Relaxed structures from a DFT study of Br on O's site in WO3 (P21/c)

They can include metastable forms and reference structures, such as a clean host or a free molecule. Learned potentials proposed many of the starting structures, and made any amorphous part.

A periodic cell (BrO47W16, charge +5), relaxed in HSE06 with forces of up to 0.10 eV/Å left:
64
Lattice="0 -10.3897 0 10.5708 0 0.0118 5.0934 -5.1948 7.7434" pbc="T T T"
O 1.091 -8.766 0.025
O 1.321 -3.626 0.005
O 3.972 -6.621 0.1
O 9.257 -1.423 0.107
O 4.08 -1.791 0.154
O 2.475 -10.552 1.521
W 8.985 -6.527 1.485
O 7.711 -5.3 1.462
O 5.035 -10.237 1.681
W 1.292 -9.215 1.683
W 6.497 -9.184 1.678
O 10.313 -5.147 1.707
W 1.202 -3.978 1.694
W 6.429 -3.817 1.671
O 7.745 -10.462 1.833
O 2.457 -5.256 1.844
O 10.373 -10.205 1.931
O 5.09 -4.991 1.873
O 2.654 -7.899 2.118
O 5.387 -7.615 2.144
O 7.976 -2.741 2.077
W 3.862 -11.756 2.155
O 8.011 -7.833 2.174
O 2.688 -2.677 2.237
O 10.654 -2.452 2.165
W 9.19 -11.758 2.265
W 3.917 -6.574 2.255
O 5.372 -2.382 2.333
O 10.59 -7.576 2.428
O 3.765 -11.192 3.896
O 12.024 -9.444 3.911
O 6.424 -9.294 3.855
Br 10.867 -6.661 3.906
O 6.705 -4.25 3.889
O 11.639 -4.165 3.873
O 9.086 -11.515 3.977
O 3.829 -6.298 3.964
O 10.229 -7.817 5.085
O 4.956 -13.171 5.38
O 12.876 -12.782 5.483
W 6.428 -8.954 5.545
W 11.696 -14.118 5.581
W 11.952 -9.225 5.632
O 7.728 -7.599 5.553
W 6.508 -3.907 5.566
O 10.201 -13.13 5.73
W 3.969 -11.7 5.672
O 4.983 -7.928 5.7
O 7.608 -12.888 5.753
O 12.903 -7.673 5.768
O 10.525 -5.466 5.9
O 5.281 -10.566 5.995
O 10.503 -10.415 5.981
O 7.823 -10.246 6.024
O 5.294 -5.328 5.988
O 13.141 -5.022 6.012
W 9.052 -11.558 6.131
W 14.332 -6.359 6.139
O 13.233 -10.314 6.205
W 9.031 -6.462 6.259
O 7.925 -5.084 6.29
O 14.325 -12.252 7.588
O 11.695 -14.047 7.706
O 11.432 -8.709 7.712

A periodic cell (BrO47W16, charge +6, net moment 1 μB), relaxed in DD-RSH-CAM with forces of up to 0.18 eV/Å left:
64
Lattice="0 -10.3897 0 10.5708 0 0.0118 5.0934 -5.1948 7.7434" pbc="T T T"
O 3.631 -6.8 0.029
O 9.333 -6.761 0.044
O 6.78 -3.505 0.15
O 10.373 -10.188 1.541
W 1.215 -9.15 1.489
W 6.478 -9.267 1.622
O 5.154 -5.013 1.588
W 1.19 -4.051 1.626
O 5.062 -10.357 1.75
O 2.452 -10.377 1.775
O 7.7 -5.291 1.786
O 10.362 -5.139 1.791
O 7.76 -10.555 1.874
O 5.234 -7.73 1.881
O 2.444 -5.397 1.866
O 10.594 -2.455 1.935
O 7.928 -7.944 1.986
O 2.634 -2.687 1.99
W 8.962 -6.518 2.129
W 4.131 -6.335 2.093
W 6.602 -3.756 2.107
W 3.792 -11.759 2.185
W 9.275 -11.672 2.213
O 5.342 -2.498 2.176
O 10.742 -7.707 2.294
O 8.002 -2.714 2.38
O 2.492 -8 2.694
O 6.371 -9.215 3.788
Br 12.062 -7.142 3.809
O 9.079 -6.397 3.845
O 4.109 -6.193 3.816
O 11.679 -3.992 3.807
O 3.768 -11.548 3.874
O 9.428 -11.379 3.887
O 6.367 -4.327 3.85
O 12.806 -7.805 5.194
O 7.655 -12.96 5.427
W 6.35 -8.997 5.487
W 11.681 -3.788 5.52
O 5.016 -13.165 5.635
O 10.346 -8.096 5.58
O 4.897 -7.902 5.647
W 6.579 -3.992 5.622
O 10.22 -13.131 5.728
O 12.918 -12.897 5.701
O 7.638 -7.75 5.654
O 13.08 -5.223 5.738
O 7.815 -10.375 5.821
O 10.487 -5.418 5.831
O 5.174 -10.522 5.887
O 13.07 -10.273 5.91
O 7.836 -5.18 5.928
W 9.211 -6.643 6.019
W 14.51 -11.802 6.057
W 8.929 -11.712 6.091
W 14.436 -6.353 6.08
O 5.234 -5.253 6.241
W 11.668 -9.283 6.272
O 10.492 -10.584 6.358
O 6.545 -13.857 7.608
O 11.681 -14.295 7.66
O 6.374 -9.042 7.671
O 9.126 -6.777 7.724
O 14.125 -6.73 7.721

A periodic cell (BrO47W16, charge +5), relaxed in r2SCAN with forces of up to 0.22 eV/Å left:
64
Lattice="0 -10.3897 0 10.5708 0 0.0118 5.0934 -5.1948 7.7434" pbc="T T T"
O 9.503 -6.94 0.052
O 9.247 -1.608 0.055
O 6.632 -3.277 0.188
O 2.427 -10.527 1.437
W 1.33 -9.12 1.483
O 7.675 -5.301 1.534
W 6.614 -9.216 1.612
W 1.329 -4.019 1.609
O 7.78 -10.594 1.697
O 5.059 -10.231 1.707
O 2.526 -5.375 1.678
O 10.413 -5.133 1.716
O 5.056 -4.986 1.736
O 10.39 -10.12 1.792
O 8.057 -7.931 2.041
O 5.427 -7.629 2.084
W 8.997 -6.357 2.123
W 6.399 -3.881 2.078
O 2.791 -2.724 2.062
O 10.774 -2.433 2.066
W 3.868 -11.666 2.192
O 2.685 -8.024 2.233
W 3.94 -6.638 2.21
W 9.248 -1.47 2.173
O 8.1 -2.84 2.327
O 5.442 -2.383 2.415
O 10.727 -7.74 2.654
O 6.553 -9.351 3.771
O 11.864 -4.142 3.775
O 9.3 -11.365 3.888
O 3.684 -11.262 3.873
Br 10.067 -8.932 3.854
O 3.944 -6.245 3.906
O 8.951 -6.09 3.853
O 6.603 -4.441 3.858
O 4.978 -13.236 5.39
O 10.331 -8.03 5.365
O 10.267 -13.161 5.542
O 7.669 -12.876 5.475
W 6.466 -9.017 5.485
W 11.765 -3.83 5.49
O 12.943 -12.799 5.625
O 4.962 -8.003 5.561
O 12.914 -7.731 5.555
O 7.695 -7.646 5.574
W 6.517 -3.837 5.595
O 5.338 -10.629 5.921
O 7.957 -10.291 5.943
O 10.609 -5.399 5.884
O 13.235 -5.09 5.97
W 14.527 -11.775 6.09
W 9.184 -11.618 6.051
O 10.686 -10.473 6.075
W 9.092 -6.372 6.079
W 14.454 -6.416 6.079
O 5.374 -5.38 6.111
W 11.978 -9.06 6.29
O 7.938 -4.999 6.264
O 13.296 -10.248 6.369
O 11.701 -14.089 7.64
O 6.309 -13.739 7.591
O 6.426 -8.892 7.637
O 9.069 -12.01 7.745
O 9.265 -6.87 7.743

A periodic cell (BrO47W16, charge +3), relaxed in r2SCAN with forces of up to 0.23 eV/Å left:
64
Lattice="0 -10.3897 0 10.5708 0 0.0118 5.0934 -5.1948 7.7434" pbc="T T T"
O 9.508 -6.881 0.105
O 6.58 -3.407 0.103
O 4.013 -1.495 0.108
O 10.246 -10.124 1.455
W 1.112 -9.076 1.546
O 7.645 -10.555 1.624
W 6.428 -9.045 1.648
O 7.727 -5.413 1.636
W 1.186 -3.836 1.648
O 2.445 -5.3 1.663
O 5.051 -4.972 1.669
O 4.962 -10.147 1.752
O 10.347 -5.01 1.768
W 6.559 -4.096 1.964
W 9.037 -11.713 2.089
O 2.744 -7.969 2.127
O 8.085 -7.971 2.097
O 5.436 -7.521 2.095
O 2.775 -2.699 2.119
O 10.69 -2.319 2.072
O 2.232 -10.471 2.168
W 9.241 -6.587 2.22
W 3.78 -6.518 2.151
O 8.058 -2.828 2.205
W 4.028 -11.785 2.277
O 5.496 -2.412 2.325
O 10.791 -7.669 2.394
O 9.057 -11.316 3.799
O 6.568 -9.339 3.789
O 6.548 -4.369 3.833
O 11.882 -4.108 3.809
O 9.11 -6.2 3.915
O 3.858 -6.149 3.866
O 3.933 -11.398 3.994
Br 11.769 -10.605 3.971
O 4.968 -13.229 5.529
O 10.256 -13.134 5.456
O 7.595 -12.807 5.486
W 6.483 -8.964 5.5
O 4.936 -7.993 5.486
O 12.887 -7.68 5.462
W 11.768 -3.764 5.522
O 10.23 -8.011 5.64
O 7.624 -7.557 5.619
W 6.382 -3.895 5.599
O 12.961 -12.785 5.697
O 10.775 -10.601 5.765
W 8.996 -11.684 5.952
O 5.431 -10.595 6.003
O 8.03 -10.164 6.002
W 14.379 -6.456 6.012
O 10.656 -5.375 5.974
O 13.247 -5.056 6.021
W 11.721 -8.889 6.101
W 9.133 -6.351 6.122
O 5.38 -5.424 6.069
O 7.996 -4.959 6.07
W 14.468 -11.552 6.17
O 13.32 -10.182 6.36
O 6.493 -13.887 7.607
O 11.587 -13.968 7.666
O 9.096 -11.958 7.674
O 6.348 -8.767 7.665
O 14.279 -6.882 7.708

A periodic cell (BrO47W16, charge +1), relaxed in r2SCAN with forces of up to 0.49 eV/Å left:
64
Lattice="0 -10.3897 0 10.5708 0 0.0118 5.0934 -5.1948 7.7434" pbc="T T T"
O 3.79 -6.889 0.04
O 4.061 -1.642 0.01
O 9.171 -1.631 0.02
O 9.401 -6.912 0.053
O 6.636 -3.395 0.141
O 2.487 -10.553 1.434
O 10.335 -10.206 1.495
W 1.27 -9.231 1.487
O 5.057 -10.202 1.645
W 6.433 -9.023 1.648
O 7.758 -5.393 1.641
O 7.697 -10.535 1.72
O 2.417 -5.343 1.744
O 5.054 -5.034 1.667
O 10.347 -5.027 1.686
W 1.146 -3.823 1.65
W 6.551 -4.117 1.943
O 5.413 -7.553 2.07
O 2.765 -2.752 2.135
O 10.709 -2.345 2.077
W 3.988 -11.8 2.174
W 9.038 -11.69 2.183
O 2.732 -8.037 2.235
O 8.072 -7.973 2.151
O 10.788 -7.682 2.245
W 9.306 -6.65 2.2
W 3.725 -6.542 2.182
O 8.065 -2.8 2.312
O 5.469 -2.432 2.275
O 6.481 -9.354 3.787
O 6.513 -4.368 3.837
O 11.775 -4.131 3.806
O 3.878 -11.331 3.864
O 9.189 -11.299 3.889
Br 11.827 -10.15 3.94
O 3.894 -6.182 3.898
O 9.178 -6.196 3.898
O 7.601 -12.794 5.425
O 4.917 -13.2 5.46
W 6.505 -9.021 5.509
O 7.607 -7.584 5.546
W 11.805 -3.811 5.53
W 6.441 -14.125 5.575
O 10.234 -13.128 5.587
O 12.909 -12.749 5.572
O 4.923 -7.989 5.577
O 10.207 -8.024 5.605
O 12.859 -7.598 5.58
O 5.352 -10.589 5.994
O 7.937 -10.226 5.977
O 10.624 -5.353 5.998
O 13.238 -5.015 5.969
W 9.179 -11.621 6.117
W 14.405 -11.568 6.126
W 11.716 -8.851 6.083
W 9.114 -6.362 6.061
W 14.484 -6.429 6.068
O 5.354 -5.361 6.14
O 7.944 -4.995 6.09
O 13.271 -10.195 6.345
O 10.578 -10.548 6.424
O 6.428 -13.786 7.574
O 11.7 -13.952 7.664
O 6.398 -8.78 7.662
